crystal & symmetry & system & functional & result & experimental value \\
\hline
beta-WB & Cmcm & (111) surface & r2SCAN & surface energy 2.3 J/m² & - \\
Ca₂CuO₃ (dicalcium cuprate) & Immm & - & r2SCAN & net magnetic moment 0.0 μB per atom & - \\
Fe₃Co₇ & P4/mmm & (110) surface & r²SCAN+rVV10 & surface energy 2.9 J/m² & - \\
AgSbSe & Pnma & - & TASK & theoretical excess of the least direct gap over the band gap in TASK 0.00 eV & - \\
Ni₂TaAl & Fm3̄m & - & r2SCAN & phonon-limited resistivity at 300 K along the best direction in r2SCAN 62.47 μΩ cm; ratio of the highest to the lowest resistivity by direction in r2SCAN 1.00; phonon-limited resistivity at 77 K by Ziman's formula in r2SCAN 13.31 μΩ cm; rise of the phonon-limited resistivity with temperature at 300 K in r2SCAN 0.344 % per K; Drude lifetime of the electrons at 300 K in r2SCAN 4.5 fs; plasma energy in r2SCAN 4.20 eV & - \\
SeF4 & P212121 & - & HSE06+D3 & volume 16 Å³ per atom & - \\
wolframite-type gallium tantalate & P2/c & - & HSE06 & theoretical least direct gap 5.38 eV; theoretical band gap with spin-orbit coupling 5.17 eV & band gap 4.61 eV (powder, diffuse reflectance) \\
SrAl₂O(BO₃)₂ & R3̄c & - & r2SCAN & volume 14 Å³ per atom & volume 13.76 Å³/atom (diffraction) \\
Sr₃Ga₄O₉ & P1̄ & - & HSE06 & theoretical band gap 4.6 eV & - \\
Zr₅GeSb₃ & P6₃/mcm & - & r2SCAN & net magnetic moment 0.0 μB per atom & - \\
Sc₄SiTe₃ & R3̄m & - & r2SCAN & resistivity at 300 K of a square wire 8 nm wide in r2SCAN 72.8 μΩ cm & - \\
orthorhombic calcium zirconate & Pnma & temperature: 300, mass of: Ca, mass: 144.2 & Boltzmann equation in r²SCAN, with Ca's mass set to 144.2 & mean lattice thermal conductivity at 300 K by the Boltzmann equation in r2SCAN, with one element's mass changed 3.60 W/(m K); lattice thermal conductivity in its best direction at 300 K by the Boltzmann equation in r2SCAN, with one element's mass changed 3.72 W/(m K); lattice thermal conductivity in its worst direction at 300 K by the Boltzmann equation in r2SCAN, with one element's mass changed 3.44 W/(m K); ratio of the best direction's lattice thermal conductivity to the worst's at 300 K by the Boltzmann equation in r2SCAN, with one element's mass changed 1.08; mean lattice thermal conductivity with one isotope of each element at 300 K by the Boltzmann equation in r2SCAN, with one element's mass changed 3.64 W/(m K); mean width of the phonons, as a share of their frequency, at 300 K by the Boltzmann equation in r2SCAN, with one element's mass changed 3.23 % & - \\
Mg₂Ge₃O₈ & P4₃32 & - & HSE06 & volume 11 Å³ per atom & - \\
Y₄GeS₃ & R3̄m & - & r2SCAN & phonon-limited resistivity at 300 K along the best direction 37.56 μΩ cm & - \\
Ag₂SbSe₃ & Pnma & - & r²SCAN+rVV10 & formation energy -0.2 eV per atom & - \\
Ba₄Hf₃O₁₀ & I4/mmm & - & r2SCAN & volume 15 Å³ per atom & - \\
NaBeSb & P6₃/mmc & temperature: 900, bands: hse06, carriers: holes, doping: 19 & perturbation theory (r²SCAN) & electronic permittivity, as AMSET was given it 8.6 & - \\
MnFeB2 & Amm2 & - & r2SCAN & ratio of the second-greatest to the greatest of the three principal plasma energies 0.94; share of sunlight that a flat surface absorbs 44 %; transmittance of daylight through a film 10 nm thick 24 %; plasmonic quality −ε1/ε2 at 633 nm 0.00; reflectance at 633 nm 54 %; contrast of the reflectance between polarisations at 633 nm 9 points & - \\
InHf₃N₂ & P6̄m2 & - & r2SCAN & volume 15 Å³ per atom & - \\
NiTiF₆ & R3̄ & - & r2SCAN & formation energy -3.2 eV per atom & - \\
ordered Mg₀.₅Hg₀.₅SiP₂ & I4̄ & temperature: 300 & Boltzmann equation in the hybrid HSE06 & mean lattice thermal conductivity at 300 K by the Boltzmann equation in HSE06 7.72 W/(m K); lattice thermal conductivity in its worst direction at 300 K by the Boltzmann equation in HSE06 7.54 W/(m K); ratio of the best direction's lattice thermal conductivity to the worst's at 300 K by the Boltzmann equation in HSE06 1.04; mean width of the phonons, as a share of their frequency, at 300 K by the Boltzmann equation in HSE06 1.10 %; share of the lattice thermal conductivity that is tunnelling between modes at 300 K by the Boltzmann equation in HSE06 1.50 % & - \\
Ge₂Te₃ & P3̄1m & - & r²SCAN+rVV10 & free path beyond which half of the heat is carried at 300 K by the Boltzmann equation in r2SCAN 30.7 nm; share of the heat-carrying phonons' scattering that is by four-phonon collisions at 300 K by the Boltzmann equation in r2SCAN 6.0 % & - \\
CoAs₂O₆ & P3̄1m & - & r2SCAN & largest atomic moment 2.63 μB; magnetisation 0.00 T; lead of parallel spins over the best other order -12 meV per magnetic atom & ordered moment 2.66 μB (for Co, low-temperature neutron powder diffraction) \\
Fe₃Pd₅ & Cmmm & (110) surface & r2SCAN & surface energy 1.8 J/m² & - \\